Q: What does r2SCAN+rVV10 give for Fr3InCl6 [R-3c]?
A: The ΔHf is -2.00 eV/atom.

Q: What does r2SCAN+U give for TcWNa2O6 [P2_1/c, monoclinic]?
A: The ΔHf is -2.10 eV/atom.

Q: What does DFT-r2SCAN give for TaPaN3 [Pnma, orthorhombic]?
A: The magnetic moment is 0.00 μB per atom.

Q: What does DFT-PBE give for Bi2ScLiK2 [Ibam, orthorhombic]?
A: The ΔHf is -0.59 eV/atom.

Q: What does DFT-PBE give for Ga2CuRh3 [P-3m1, trigonal]?
A: The volumetric mass density is 10.39 g/cm^3, the E_compound − E_competing phases is -48 meV per atom, the E_coh per atom is 4.83 eV/atom and the D(EF) is 0.49 per eV per atom.

Q: What does r2SCAN+rVV10 give for TiCoO3 [R-3, rhombohedral]?
A: The volume per atom is 10.1 Å³/atom.
Measurements on it find a volume of 10.27 Å³/atom (diffraction).

Task: estimate the DFT-PBE result for CaSnO3 [Pnma].
Answer: volume per atom 12.8 Å³/atom
In experiments on CaSnO3 (Pnma), the volume is 12.42 Å³/atom (diffraction).

Task: estimate the DFT-r2SCAN result for La2Cm4O9 [P31m, trigonal].
Answer: maximum local moment m_max 6.35 μB, saturation magnetisation μ_0M_s 0.00 T and energy by which FM order is favored over the best competing order -18 meV per magnetic atom

Task: estimate the rev-vdW-DF2 result for GeH3I [Cmc2_1, orthorhombic].
Answer: volume per atom 19.9 Å³/atom

Q: What does r2SCAN+rVV10 give for MgSr2O2Cl2 [C2/m, monoclinic]?
A: The magnetic moment is 0.00 μB per atom.

Q: What does DFT-r2SCAN give for YLuLi2O4 [I-4m2, tetragonal]?
A: The r2SCAN electronic dielectric constant is 3.58.

Q: What does an optimally tuned hybrid (PBE-based) give for matlockite-type BiOI?
A: The tuned short-range Fock exchange fraction α is 33.4 % and the ⟨r²⟩ − ⟨r⟩² of the Wannier function used for tuning is 3.31 Å².

Task: estimate the DFT-r2SCAN result for NiCrO4 [Cmcm].
Answer: volumetric mass density 4.27 g/cm^3 and E_coh per atom 4.90 eV/atom

Q: What does r2SCAN+rVV10 give for hambergite (Be2BO4H)?
A: The calculated energy gap is 6.52 eV.

Q: What does DFT-r2SCAN give for Cr2Rb3H9 [R3m, rhombohedral]?
A: The magnetic moment is 0.00 μB per atom.

Task: estimate the DFT-r2SCAN result for CsNiPb4 [I4/mcm].
Answer: volumetric mass density 8.35 g/cm^3, E_compound − E_competing phases 89 meV per atom, E_coh per atom 2.86 eV/atom and D(EF) 0.80 per eV per atom

Task: estimate the r2SCAN+U result for KSrWMoO6 [F-43m].
Answer: ΔHf -2.50 eV/atom

Q: What does r2SCAN+rVV10 give for VTiMgO4 [P4_122, tetragonal]?
A: The magnetic moment is 0.00 μB per atom.

Q: What does spin-polarised G0W0 from r2SCAN (with PBEsol+U's spin-orbit coupling added) give for FeCsO2 [I-42d, tetragonal] (start: r²SCAN)?
A: The r2SCAN+G0W0 band gap with SOC is 4.20 eV, the exchange splitting of the conduction band edge from G0W0 on top of r2SCAN including spin-orbit coupling is 0.00 eV and the r2SCAN+G0W0+SOC separation between the conduction band edge and the lowest unoccupied d state is 0.00 eV.

Q: What does DFT-PBE give for MoCl3·H2O [P-1, triclinic]?
A: The maximum local moment m_max is 1.76 μB and the saturation magnetisation μ_0M_s is 0.23 T.

Q: What does diffusion Monte Carlo on cohesion (with LDA's fixed nodes, against r2SCAN) give for BeKSb [P-6m2, hexagonal]?
A: The DMC correction to E_coh is -0.13 eV/atom.

Task: estimate the r2SCAN+rVV10 result for MoCs2Br4 [P4/mmm, tetragonal].
Answer: maximum local moment m_max 0.76 μB, saturation magnetisation μ_0M_s 0.00 T and energy by which FM order is favored over the best competing order -136 meV per magnetic atom

Q: What does DFT-r2SCAN give for OsYbB4 [Cmmm, orthorhombic]?
A: The shear modulus μ is 196 GPa and the Young's modulus E is 460 GPa.

Q: What does DFT-HSE06 give for VTc2O8 [C2/m]?
A: The calculated energy gap is 0.78 eV.